{"compound": "PbCdO2", "space_group": "P4mm", "method": "DFT-LDA", "remark": "doubtful: it includes the strain energy of another functional's geometry", "formation energy from the elements [eV atom⁻¹]": -0.97}
{"compound": "Ni2Pd3PtFe2", "space_group": "Amm2", "method": "PET-OMat-S (machine-learned potential)", "bulk modulus [GPa]": 151}
{"compound": "GaAlN2", "space_group": "P4/mmm", "method": "PBE+D3(BJ)", "calculated minimum direct band gap [eV]": 2.274}
{"compound": "OsBa2H6", "space_group": "Fm-3m", "method": "GGA-PBEsol", "cell volume per atom [Å³ per atom]": 14.2}
{"compound": "indium metal", "space_group": "Pm-3m", "system": "under 1 GPa", "observed": "In (I4/mmm) at ambient pressure: volume = 26.02 Å³/atom (diffraction)", "method": "PET-OMAD-S (machine-learned potential)", "cell volume per atom [Å³ per atom]": 26.8}
{"compound": "10H-carborundum", "space_group": "P3m1", "system": "uniaxial strain ∥ [1-100]: +3.6%", "method": "PET-MAD-S 1.6 (machine-learned potential)", "ΔE vs. the undeformed cell [meV/atom]": 17.66, "tension-positive uniaxial stress [GPa]": 15.01}
{"compound": "M'-yttrium orthotantalate", "space_group": "P2/c", "system": "uniaxial strain ∥ [010]: +0.5%", "method": "GGA-PBE", "ΔE vs. the undeformed cell [meV/atom]": 0.048, "tension-positive uniaxial stress [GPa]": 0.497}
{"compound": "TaNbC2", "space_group": "P-6m2", "system": "on the lattice of TaNbN2", "method": "PET-OMAD-S (machine-learned potential)", "remark": "without LO-TO splitting", "highest Γ-point phonon frequency [1/cm]": 769}